Computed values

Formula; Symmetry; System; Functional; Average volume per atom [Å³ per atom]; experimental value
Sr6CaHfB6O19; P1, triclinic; spin-paired calculation; DFT-r2SCAN; 12.7; -
VCa2O3; P-3m1, trigonal; -; r2SCAN+U+rVV10; 12.2; -
Ga4Ni4Ca3; I-43m, cubic; -; DFT-r2SCAN; 17.9; -
α′-CoFe; -; -; DFT-r2SCAN; 11.4; volume = 11.66 Å³/atom (diffraction)
Al6Ge5; R-3c, rhombohedral; -; DFT-r2SCAN; 20.1; -
wurtzite-derived MoZn3N4; -; -; r2SCANh; 12.1; volume = 12.33 Å³/atom (295 K, diffraction)
BaPO3F; P21/c; -; DFT-r2SCAN; 15.0; -
MoCoSr2O6; C2/m, monoclinic; -; r2SCAN+U; 12.4; -
InCa; I4/mmm, tetragonal; -; r2SCAN+rVV10; 27.8; -
Mo3Nb8MnO32; P1, triclinic; -; DFT-r2SCAN; 13.9; -
Pt2Pd3Sb; Cmmm, orthorhombic; -; DFT-r2SCAN; 15.8; -
ZnCeSbO; P4/nmm, tetragonal; -; DFT-r2SCAN; 21.0; -